Simulation summary

[DFT-r2SCAN] LiPd in P-6m2, No. 187: volume = 13.7 Å³ per atom; vs measured: volume 13.85 Å³/atom (diffraction)
[DFT-r2SCAN] HfNi2Si3 in I4/mmm, No. 139: volume = 13.8 Å³ per atom
[DD-r²SCANH with spin-orbit coupling] orthorhombic Y2TiO5 in Pnma: excess of the least direct gap over the band gap by DD-r2SCANH = 0.13 eV
[strained cells' levels (r²SCAN, without spin-orbit coupling)] Ag2ZnGeTe4 in I-4, No. 82: electrons' deformation potential = 4.4 eV
[r²SCAN+U] Li5Ni2(PO4)3 in P-1, No. 2: magnetic moment = 0.00 μB per atom
[r²SCAN+U] MgNiAs2O7 in P2_1/c, No. 14, (110) face: ionization energy = 7.26 eV
[Meep, on r²SCAN] hexagonal close-packed Ni: wire-grid extinction ratio at 248 nm = 14.4 dB, wire-grid transmittance at 248 nm = 39 %
[DFT-PBEsol] Dy2MgTiO6 in P2_1/c, No. 14, (111) face: surface energy = 1.30 J/m²
[DFT-r2SCAN] Na3InS3 in C2/c, No. 15, (100) face: surface energy = 0.34 J/m²
[r²SCAN+rVV10] pyrite-type GeO2: formation energy = -1.68 eV per atom; vs measured: GeO2 (amorphous): formation enthalpy -540 kJ/mol, or -1.87 eV/atom
[PBEsol, from the optical spectrum] kotulskite (PdTe) in P6_3/mmc, No. 194, wavelength: 633, thickness: 10: plasma energy of the free electrons = 5.93 eV
[r²SCAN+U] CoTi2O2(PO4)2 in P2_1/c, No. 14: free path beyond which half of the heat is carried at 300 K by the Boltzmann equation in r2SCAN+U = 25.4 nm, share of the heat-carrying phonons' scattering that is by four-phonon collisions at 300 K by the Boltzmann equation in r2SCAN+U = 8.0 %, share of the lattice thermal conductivity in r2SCAN+U at 300 K that is left in grains of 50 nm = 66.6 %